First-principles data

| formula | symmetry | case | functional | result | expt. |
|---|---|---|---|---|---|
| cubic perovskite potassium tantalate | - | +1.5% biaxial strain in the (110) plane | DD-r²SCANH | calculated smallest valence-to-conduction band gap at the same k-point 4.487 eV | unstrained KTaO3 (Pm-3m): smallest direct gap = 4.35 eV (single crystal, spectroscopic ellipsometry) |
| F₂Mn₂OSr₂Te₂ | I4/mmm, no. 139 | on the lattice of Sr2Mn2OSe2F2 | GGA-PBEsol | lowest zone-center optical phonon frequency (negative if imaginary) 84.55 cm-1 | - |